First-principles data

Pt4Zn6LiAu (I4/mmm)
functional: MACE-MPA-0 (machine-learned potential)
elastic stiffness constant C44: 60.74 GPa
Hill-averaged Poisson ratio: 0.322
polycrystalline P-wave velocity: 3.789 km s⁻¹
transverse elastic wave velocity in the polycrystal: 1.941 km s⁻¹
Θ_D (elastic): 263.6 K

Bi1 In2 N6 Sc3 (P3m1)
functional: DFT (LDA)
electron effective mass: 0.42 mₑ

In1 Lu2 Zr1 (P4/mmm), lattice fixed to that of Sc₂ZrIn
functional: DFT-HSE06
remark: without LO-TO splitting
highest-frequency Γ mode without LO–TO splitting: 172 cm⁻¹

Bi1 Lu2 O8 P1 (C2)
functional: DFT-PBEsol
wavenumber of the lowest-lying optical phonon at the Brillouin zone centre (negative if imaginary): 88.19 cm⁻¹
average high-frequency dielectric constant: 4.918
polarization-averaged long-wavelength refractive index: 2.218

Cu5 Ni1 Sn2 (Amm2)
functional: DFT-PBEsol
bulk modulus B: 140 GPa

alpha-TiAu
functional: DFT-PBEsol
ρ_0λ within the basal plane: 11.23 10⁻¹⁶ Ω m²
ρλ figure of merit for c-axis transport: 26.04 10⁻¹⁶ Ω m²

cubic lanthanum orthoferrite (Pm-3m)
functional: AM05
magnetic moment: 0.63 Bohr magnetons per atom
experiment: LaFeO3 (orthorhombic perovskite, Pnma): saturation moment per atom = 0.0088 μB (single crystal, in a saturating field, weak ferromagnetic moment of canted antiferromagnet, bulk)

Al1 Ti2 W1 (P4₂/mmc)
functional: DFT-r2SCAN
V/N: 15.9 Å^3/atom

Al3 As1 Sb2 Se3 Zn3 (Cm)
functional: DFT (LDA)
electron effective mass: 0.10 mₑ

Co1 Ni1 Si3 V1 (I2₁2₁2₁)
functional: DFT (LDA)
remark: doubtful: it includes the strain energy of another functional's geometry
formation energy: -0.47 eV/atom

YNiGe (P4/nmm)
functional: DFT-PBEsol
near-Fermi-level density of states (DOS, window half-width ≈ 0.2 eV): 0.932 states/eV per atom
G_H: 50.32 GPa
E_VRH: 129.3 GPa
elastic stiffness constant C11: 171.2 GPa
elastic stiffness constant C12: 58.21 GPa
elastic stiffness constant C13: 71.14 GPa

Bi3S3O2 (I4/mmm), +3% uniaxial strain along [100]
functional: HSE06+D3(BJ)
V/N: 20.0 Å^3/atom
experiment: unstrained Bi3S3O2 (I4/mmm): volume = 20.31 Å³/atom (diffraction)

Ba2SbAsO7 (Imma)
functional: r²SCAN+D3(BJ)
average high-frequency dielectric constant: 4.194
polarization-averaged long-wavelength refractive index: 2.048

Cu1 Mg1 Pt1 Ti1 (F-43m)
functional: MACE-MPA-0 (machine-learned potential)
G_H: 35.70 GPa
E_VRH: 97.59 GPa
Hill-averaged Poisson ratio: 0.367
polycrystalline P-wave velocity: 4.359 km s⁻¹
transverse elastic wave velocity in the polycrystal: 1.999 km s⁻¹
Θ_D (elastic): 269.7 K

Fe3 V1 Zr2 (R-3m)
functional: DFT-r2SCAN
remark: doubtful
V/N: 15.4 Å^3/atom

Ag2 Hf1 Li1 Na1 S4 (P-42m), (001) in-plane biaxial strain of -1%
functional: rev-vdW-DF2
E(ε) − E(0): 0.962 meV atom⁻¹
average in-plane stress (tensile positive): -0.725 GPa